## rhombohedral ordered Mg0.25Hg0.75Se0.25Te0.75 (R3m)
PBEsol results
volume: 32.6 Å³ per atom

## monoclinic CaOF (C2/m)
PBEsol results
volume: 12.9 Å³ per atom

## rhombohedral Nb3Mo3AlSn intermetallic (R3)
OFR2 results
volume: 16.6 Å³ per atom

## Bi2O2S (P-3m1), -2% biaxial strain in the (0001) plane
AM05 results
volume: 17.9 Å³ per atom

## L10 AuCu (P4/mmm), +2% uniaxial strain along [110]
PBEsol results
volume: 14.2 Å³ per atom
measured: unstrained AuCu (P4/mmm): volume 14.39 Å³/atom (diffraction)

## monoclinic ScHf2Zr2 intermetallic (C2/m)
PET-OMAD-S (machine-learned potential) results
volume: 21.9 Å³ per atom

## tetragonal In2NiCu intermetallic (P4/mmm)
r2SCAN results
volume: 15.8 Å³ per atom

## orthorhombic Ba2Bi3 intermetallic (Immm)
HSE06 results
volume: 39.0 Å³ per atom
measured: volume 38.43 Å³/atom (293 K, diffraction)

## Hf2ZrRuN4 (P-6m2)
r2SCAN results
volume: 11.4 Å³ per atom

## tetragonal Mo2IrNi intermetallic (P4/mmm)
PET-OMAD-S (machine-learned potential) results
volume: 13.7 Å³ per atom

## monoclinic titanium vanadium chromium nitride Ti3V2CrN6 (C2/m)
SevenNet-0 (machine-learned potential) results
volume: 9.2 Å³ per atom

## rhombohedral SrAg2Al intermetallic (R3m)
vdW-DF-cx results
volume: 24.6 Å³ per atom